Simulation summary

[r2SCAN+D3(BJ)] alpha-quartz silicon dioxide (remark: doubtful: it includes the strain energy of another functional's geometry): enthalpy of formation = -3.07 eV atom⁻¹; vs lab value: formation enthalpy = -910 kJ/mol (α quartz, 298 K)
[GGA-PBE] WSiC₂ in #156: D(E) averaged from about 0.4 eV below to about 0.4 eV above EF = 0.350 states/eV per atom
[LDA] Sn₂SiGeSe₆S₂, freestanding sheet: calculated Eg = 0.30 eV
[rev-vdW-DF2] ScGe₂SbSe₅ in #156, freestanding sheet, 2 layers: avg. NN distance rNN = 2.760 Å, distance between the outermost atomic planes = 29.22 Å, average layer-to-layer distance = 16.08 Å
[GGA-PBE] Ge₆Te₅S, freestanding sheet: mixing energy relative to isostructural GeTe and GeS sheets = 10.82 meV atom⁻¹
[r2SCAN+rVV10] (112̄0)-oriented CuPt-ordered Ga₀.₅Al₀.₅As surface, 6.0 Å film: IP = 5.48 eV
[GGA-PBEsol] (001)-oriented PtSn₄ surface in #68, 6.4 Å film: vacuum work function = 4.27 eV; vs lab value: PtSn4 (orthorhombic PtSn4, Ccce): work function = 4.7 eV (film, (010) face, photoemission secondary electron cut-off)
[GGA-PBE] (101)-oriented copper(II) oxide surface in #131, 5.1 Å film: surface formation energy = 0.47 J m⁻²
[LDA] 2H-WSSe in P63mc, sheet, 2 layers (remark: doubtful): IP = 4.62 eV
[GGA-PBEsol] Cd₂Sn₄S₃Se₃ in #10: unit cell dimension a = 7.066 Å, lattice parameter b = 4.082 Å, unit-cell edge length c = 9.853 Å, crystallographic density Dx = 6.035 g/cm^3, avg. NN distance rNN = 2.825 Å, interaxial angle β in the conventional cell = 90.04 °
[LDA] TaNb2VO10 in Pm, N substituting for O (site 3 of 10), 5% N (remark: doubtful: the moment doesn't fit the electron count, so bands are partly filled on this k-mesh): total spin moment per cell = 0.543 μB, highest spin moment of any atom = 0.207 μB
[GGA-PBE] HfPdSi in Pnma, (010) surface, 9.7 Å film: avg. NN distance rNN = 2.549 Å, z_max − z_min of the slab's atomic positions = 8.046 Å, minimum distance between any two atoms = 2.407 Å
[GGA-PBEsol] CdHgZn₃S₅ in #160, Ga on the Zn site (site 1 of 3), 16.7% Ga (remark: doubtful): total spin moment per cell = 0.102 μB, highest spin moment of any atom = 0.028 μB
[GGA-PBEsol] 4H-SiC in P63mc, (10-10) surface, 5.3 Å film, hydrogen-capped: IP = 5.09 eV
[GGA-PBE] NbP in I41md: average volume per atom = 16.0 Å^3/atom
[GFN1-xTB (tight binding)] NbWSSe₃ in #156, neutral Se vacancy defect (site 1 of 3), 24-atom cell (remark: doubtful: it relaxed to a cell whose proportions differ from the given one's by over 8%): D(E) averaged from about 0.4 eV below to about 0.4 eV above EF = 0.510 states/eV per atom
[SevenNet-l3i5 (machine-learned potential)] chalcopyrite AgGaSe2 in I-42d: average volume per atom = 25.9 Å^3/atom; vs lab value: volume = 24.26 Å³/atom (diffraction)
[GGA-PBE] ordered Bi₂S₁.₅Te₁.₅, As on the S site (3-fold site) in a sheet, 1 in 6 (remark: doubtful): vacuum work function = 5.64 eV
[r²SCAN] (112̄0)-oriented MgInAlO₄ surface in #160, 5.0 Å film: surface formation energy = 1.45 J m⁻²
[GGA-PBE] MnCr2O4 in Fd-3m, neutral Cr-on-Mn antisite, 28-atom cell: total spin moment per cell = 5 μB, highest spin moment of any atom = 4.249 μB
[PET-OMAD-S (machine-learned potential)] Cd₂Zr₂P₃Cl₃ in #12 (remark: doubtful: it includes the strain energy of another functional's geometry): enthalpy of formation = -0.77 eV atom⁻¹
[GGA-PBEsol] CdHgZn₂S₄ in #156: enthalpy of formation = -0.59 eV atom⁻¹
[r²SCAN] ordered Sc₀.₅Al₀.₅N, (112̄0) slab, about 9 Å thick ({110} on the underlying cubic axes), with B for the outermost Al: CBM depth below vacuum = 2.67 eV
[r²SCAN] L12 Ag₃In, neutral In-on-Ag antisite, 32-atom cell (remark: doubtful): D(E) averaged from about 0.4 eV below to about 0.4 eV above EF = 0.301 states/eV per atom
[GGA-PBEsol] Bi2FeAlO6 in R3, Ti substituting for Bi (site 2 of 2), 1 in 8 (remark: not the ground state): total spin moment per cell = 19 μB, highest spin moment of any atom = 3.896 μB
[r²SCAN] (112̄0)-oriented CdHg₂Te₃ surface in #156, 6.9 Å film: IP = 5.21 eV
[r2SCAN+rVV10] (110)-oriented B2 TiFe surface, 16.5 Å film: vacuum work function = 4.61 eV
[GGA-PBEsol] Hf₂CO in #166, S on the C site, 25% S: unit cell dimension a = 3.302 Å, unit-cell edge length c = 15.93 Å, average distance from the dopant site to its 6 nearest neighbors = 2.433 Å, volumetric strain based on volume per atom = 4.714 %
[LDA+SOC] MoSeTe in #186, freestanding sheet, 3 layers: calculated lowest direct bandgap = 0.226 eV
[GGA-PBEsol] Au2In4Ag3Sn in Amm2: enthalpy of formation = -0.03 eV atom⁻¹
[HSEsol] (112̄0)-oriented ordered CdSe₀.₅Te₀.₅ surface in #156, 6.8 Å film: calculated lowest direct bandgap = 2.411 eV
[r²SCAN] Ba₂YInTe₅ in #4: unit cell dimension a = 4.568 Å, lattice parameter b = 14.31 Å, unit-cell edge length c = 10.49 Å